Calculated properties

Compound  Symmetry  Case  Functional  Result  observed
InNa3O5Si  Pna21  -  r2SCAN meta-GGA  density 3.48 g/cm³; energy above competing phases 63 meV/atom; cohesive energy 4.67 eV/atom  -
CsBrCl4  P-1  -  r2SCAN+rVV10 with independent particles and HSE06's gap, at long wavelengths  long-wave birefringence by independent particles 0.642; long-wave refractive index by independent particles 1.96  -
HfOTi2  Cmmm  -  PBEsol, fully quasi-harmonic  mean linear thermal expansion at 300 K in the full quasi-harmonic approximation by PBEsol 8.1 10⁻⁶/K  -
ClGaO3Sr2  P4/nmm  -  r2SCAN meta-GGA  magnetic moment 0.00 μB/atom  -
Cs2S  Fm-3m  -  G0W0 with spin-orbit coupling  computed band gap 3.60 eV  -
Ag3C6IrN6  Im-3m  -  r2SCAN meta-GGA  magnetic moment 0.00 μB/atom  -
Be4MgS5  Cmc21  -  r2SCAN meta-GGA  computed band gap 4.38 eV  -
cubic AgCl6Cs2Tl  -  -  r2SCAN+rVV10  density 4.52 g/cm³; energy above competing phases -29 meV/atom; cohesive energy 3.05 eV/atom; states at Fermi level 0.03 per eV per atom  -
TiP2S6  Fdd2  -  PBEsol, at 300 K with vibrations  volume at 300 K with vibrations by PBEsol 26.29 Å³ per atom  volume = 24.13 Å³/atom (diffraction)
Ag2InMg2  R3m  wavelength: 300, thickness: 10  DFT (PBEsol)  least plasma energy over polarisations 6.03 eV; ratio of the second-greatest to the greatest of the three principal plasma energies 1; reflectance at 300 nm 79 %; plasmonic quality −ε1/ε2 at 300 nm 2.82; lightness L* 91; redness a* -1  -
H8RuSr  Pmmn  -  r2SCAN+rVV10  computed least direct gap 3.16 eV  -
Cs2CN2HCl  Pnma  -  r2SCAN meta-GGA  magnetic moment 0.00 μB/atom  -
O3PbTi  Cmcm  -  HSE06, of the electrons alone, at long wavelengths  birefringence 0.182; refractive index 2.140  O3PbTi (tetragonal, P4mm): refractive index = 2.75 (at 589 nm)
AgLaMo2O8  I-4  -  r2SCAN meta-GGA  volume 13.9 Å³/atom  -
CaLiO4V  Imma  -  r2SCAN meta-GGA  volume 12.1 Å³/atom  -
Co4CsP3  P4/mmm  -  DFT (PBEsol)  volume 15.9 Å³/atom  -